Crystal, Symmetry, System, Functional, Calculated band-gap energy [eV], experiment
pyrochlore Cd₂Sb₂O₇, -, -, DD-r²SCANH, 3.24, -
PtAl₆Ge₂, "P6̄2m, hexagonal", -, HISS, 0.00, -
BaCaZnBi₂, "Cmc2₁, orthorhombic", "biaxially strained by +1.5% in the (001) plane, cell otherwise fixed", DFT-HSE06, 0.42, -
BaS₂, "Immm, orthorhombic", -, DD-PBE0, 2.53, "BaS2 (C2/c): band gap 2.7 eV (film, 295 K, optical transmission)"